First-principles data

PtPdAu$_{2}$ [P2/m] by MACE-MPA-0 (machine-learned potential) → formation energy -0.01 eV/atom
AsBrCd₂ [No. 156] by r²SCAN+D3(BJ) (remark: doubtful: it includes the strain energy of another functional's geometry) → formation energy -0.45 eV/atom
TaNbN$_{2}$ [P$\bar{6}$m2] by LDA (remark: doubtful: it includes the strain energy of another functional's geometry) → formation energy -1.54 eV/atom
La$_{3}$BiO$_{4}$Cl$_{4}$ [I4mm] by r²SCAN → formation energy -3.03 eV/atom
Li$_{2}$AuBi [F$\bar{4}$3m] by r²SCAN → formation energy -0.47 eV/atom
Hg$_{2}$SSe [R$\bar{3}$m] by PBE (remark: doubtful) → formation energy -0.04 eV/atom
Sr$_{3}$GdRhO$_{6}$ [R$\bar{3}$c] by PBE+U → formation energy -2.90 eV/atom
In$_{4}$Al$_{2}$NSb$_{5}$ [P3m1] by r²SCAN → formation energy 0.03 eV/atom
Hf$_{3}$NbN$_{4}$ [R$\bar{3}$m] by PET-OMAD-S (machine-learned potential) → formation energy -1.75 eV/atom
CsPbFBr$_{2}$ [P4/mmm] by LDA → formation energy -1.89 eV/atom
Sr2HfTiO6 [Pmm2] by rSCAN (remark: doubtful: it includes the strain energy of another functional's geometry) → formation energy -3.60 eV/atom
Nb2WCN2 [Cm] by PBE → formation energy -0.76 eV/atom
PbTiO$_{2}$S [P4/mmm] by PBEsol → formation energy -1.78 eV/atom
W$_{2}$CSi [R$\bar{3}$m] by SCAN (remark: doubtful: it includes the strain energy of another functional's geometry) → formation energy 0.22 eV/atom
La$_{2}$YAl$_{3}$O$_{9}$ [P$\bar{3}$m1] by WC (remark: doubtful: it includes the strain energy of another functional's geometry) → formation energy -3.36 eV/atom
Co2InNi [Cmmm] by PBE (remark: doubtful: it includes the strain energy of another functional's geometry) → formation energy 0.28 eV/atom
GdAu$_{3}$Ge [P4/nmm] by PBE+U → formation energy -0.47 eV/atom
SnSi$_{4}$C$_{5}$ [P3m1] by r²SCAN → formation energy -0.02 eV/atom
tungsten manganese oxide WMnO₄ [No. 65] by PBE → formation energy -1.96 eV/atom [experiment: WMnO4 (P2/c): formation enthalpy -1305 kJ/mol (powder, 298.15 K)]
Ca$_{2}$TiMnO$_{6}$ [P4/mmm] by AM05 (remark: not the ground state; doubtful: it includes the strain energy of another functional's geometry) → formation energy -2.77 eV/atom
Zn$_{3}$Ge$_{3}$P$_{4}$F$_{4}$ [Imm2] by PBE → formation energy -0.72 eV/atom
CdMg$_{4}$S$_{5}$ [P3m1] by PBE (remark: doubtful: it includes the strain energy of another functional's geometry) → formation energy -1.28 eV/atom
Ca2MnCoO6 [P4/mmm] by PBE (remark: doubtful: it includes the strain energy of another functional's geometry) → formation energy -2.04 eV/atom
CrFeCo$_{2}$N$_{4}$ [Cm] by MACE-MPA-0 (machine-learned potential) → formation energy -0.11 eV/atom
GeSc3SbS7 [P3m1] by r²SCAN (remark: doubtful: it includes the strain energy of another functional's geometry) → formation energy -1.41 eV/atom
Y$_{2}$O$_{3}$ [P4$_{2}$/mcm] by revTPSS (remark: doubtful: it includes the strain energy of another functional's geometry) → formation energy -3.29 eV/atom [experiment: Y2O3 (Ia-3): formation enthalpy -1906.7 kJ/mol]
TiWCP [R3m] by PBEsol → formation energy -0.58 eV/atom
KGaBr$_{3}$ [R3c] by LAK (remark: doubtful: it includes the strain energy of another functional's geometry) → formation energy -1.35 eV/atom
ordered GaSbSe₀.₅S₀.₅Te₂ [Imm2, no. 44] by PBEsol → formation energy -0.10 eV/atom
HoAgTe2 [I41/amd] by r²SCAN (remark: doubtful: it includes the strain energy of another functional's geometry) → formation energy -1.08 eV/atom
AgCrMn$_{3}$O$_{8}$ [C2/m] by PBE (remark: doubtful: it includes the strain energy of another functional's geometry) → formation energy -1.58 eV/atom
YAg$_{2}$Al$_{3}$ [P6/mmm] by PBEsol → formation energy -0.33 eV/atom